First-principles data

HSE06 run on N7Sc4Y3 [C2/m] finished: calculated minimum vertical band gap = 1.668 eV
PBE+D3 run on Se (selenium) [P3121] finished: calculated minimum vertical band gap = 0.665 eV; vs observed: smallest direct gap 1.95 eV (at an unstated temperature)
GFN1-xTB (tight binding) run on SnSi4Ge5 [Cm] finished: calculated minimum vertical band gap = 0.696 eV
mBJ run on HfO9Sn2Sr3 [P4/mmm] finished: calculated minimum vertical band gap = 4.117 eV